First-principles data

Compound	Space group	System	Functional	Remark	Result	lab value
orthorhombic ordered Sn0.5Si0.25Ge0.25O2	No. 44	-	MACE-MPA-0+D3(BJ) (machine-learned potential)	-	average volume per atom 10.5 A^3/atom	-
A15 IrV3	-	Mn at the Ir position, 1 in every 8 substituted	DFT-LDA	-	unit cell dimension a 4.683 Å; average distance from the impurity site to the 12 nearest atoms 2.574 Å; volumetric strain based on volume per atom -0.942 %	-
tetragonal Pd4S(100) slab	No. 114	t_film = 10.2 Å	PET-MAD-S 1.6 (machine-learned potential)	-	surface energy σ 1.43 J m-2	-
orthorhombic As3Ga2In(010) slab	No. 44	t_film = 18.3 Å	SevenNet-0+D3(BJ) (machine-learned potential)	-	surface energy σ 0.72 J m-2	-
orthorhombic ordered W0.5Mo0.5	No. 65	-	r2SCAN meta-GGA	-	average volume per atom 15.8 A^3/atom	-
ordered Mo0.5W0.5Se0.5Te1.5	-	freestanding sheet	MACE-MPA-0 (machine-learned potential)	-	alloy formation energy referenced to the corresponding W2SeTe3 and Mo2SeTe3 sheets 13.91 meV atom⁻¹	-
cubic Nb2O6PbSr	No. 225	Tl at the Pb position, 1 in every 4 substituted	r2SCAN meta-GGA	-	DOS near EF (about ±0.4 eV) 0.288 states/eV per atom	-
orthorhombic CuSe	No. 59	freestanding sheet, 2-layer stack	DFT-LDA	-	cleavage energy 0.27 J m-2	-
rhombohedral ordered InSe0.5S0.5	No. 160	freestanding sheet, 2-layer stack	TPSS	-	theoretical direct band gap 1.392 eV	-
NbRu3Al2	Cmmm	(010) surface, 19.1 Å film	GGA-PBEsol	-	theoretical VBM–CBM gap 0.00 eV	-
orthorhombic BMo(001) slab	-	t_film = 9.2 Å	MACE-MPA-0 (machine-learned potential)	-	surface energy σ 3.36 J m-2	-
trigonal N2SrZn2(11-20) slab	No. 164	t_film = 7.1 Å	HSE06@PBE	-	theoretical direct band gap 1.399 eV	bulk N2SrZn2 (P-3m1): band gap 1.6 eV (powder)
Fe3Co2Ni	P-3m1	Cu substituting for Ni, 1 in 6	PET-OMat-S (machine-learned potential)	-	energy of substitution 0.37 eV	-
tetragonal As2BaCu2	No. 139	-	PBE+D3(BJ)	-	DOS near EF (about ±0.2 eV) 0.439 states/eV per atom	-
trigonal ClI2Na3(11-20) slab	No. 164	t_film = 6.6 Å	HSE06 hybrid DFT	-	theoretical VBM–CBM gap 4.08 eV	-
orthorhombic Ge3Si2Sn	No. 31	-	PET-OMAD-S (machine-learned potential)	-	bulk modulus 65 GPa	-
trigonal Se	No. 154	As on a lattice site, 1 in every 27 substituted	PBE+D3(BJ)	-	energy of substitution 0.19 eV	-
orthorhombic AlAsIn2P2	No. 44	-	HSE06@PBE	-	theoretical direct band gap 1.529 eV	-
GaAl5As2P4	Cm	-	GFN1-xTB (tight binding)	-	energy relative to the composition-weighted average of GaAl5As6 and GaAl5P6 in their C2/m forms -35.98 meV atom⁻¹	-
orthorhombic CdO4SnZn	No. 26	N at the O position (site 1 of 4), 6.25% N substitution	GGA-PBE	doubtful	largest on-site spin moment 0.603 Bohr magnetons	-
ZrTiGe2Si2	F222	-	PET-OMAD-S (machine-learned potential)	-	Hill-averaged shear modulus GH 85.15 GPa; polycrystalline Young's modulus (Hill) 206.5 GPa	-
trigonal Mg3Sb2	-	-	mBJ	-	theoretical largest gap near EF 0.734 eV; theoretical electronic gap between occupied and empty levels 0.734 eV	band gap 0.82 eV (hexagonal)
α-quartz GeO2	P3221	-	SevenNet-0 (machine-learned potential)	-	average volume per atom 14.3 A^3/atom	volume 13.53 Å³/atom (diffraction)
BiSbSe3	R3m	sheet, 1 layer	DFT-LDA	doubtful: it includes the strain energy of another functional's geometry	E_form -0.25 eV per atom	-
triclinic CuLiO4P	No. 2	F at the O position (site 3 of 8), 1 in every 16 substituted	GGA-PBE	-	unit cell dimension a 5.743 Å; unit-cell edge length b 6.121 Å; c-axis lattice parameter 9.452 Å; mean distance between the dopant and the closest atom 1.644 Å; volumetric strain based on volume per atom 0.853 %	-
orthorhombic AlGa2P3(100) slab	No. 44	t_film = 3.9 Å	DFT-LDA	-	electron affinity χ 4.03 eV	-
MoS2	-	sheet	PW91	-	electron affinity χ 4.14 eV	-
cubic O3SrTi	-	La at the Sr position, 1 in every 8 substituted	AM05	doubtful: it includes the strain energy of another functional's geometry	energy of substitution -0.96 eV	-
1T-Te2Ti	No. 164	-	GGA-PBE	-	DOS near EF (about ±0.2 eV) 0.464 states/eV per atom; ⟨vF⟩ 4.656 10⁵ m/s	-
rhombohedral ordered ScGa0.5Al0.5O3	No. 146	neutral Sc vacancy (site 2 of 2), supercell of 40 atoms	r2SCAN+D3(BJ)	-	theoretical largest gap near EF 4.243 eV; theoretical electronic gap between occupied and empty levels 0.175 eV	-
NbWS4	P-6m2	V substituting for Nb, 1 in 4	PET-OMat-S (machine-learned potential)	doubtful: it includes the strain energy of another functional's geometry	energy of substitution 0.41 eV	-
rhombohedral ordered In0.5Ga0.5AlO3	No. 146	neutral Ga vacancy, supercell of 40 atoms	GGA-PBE	-	total spin magnetic moment of the cell 3 Bohr magnetons; largest on-site spin moment 0.377 Bohr magnetons	-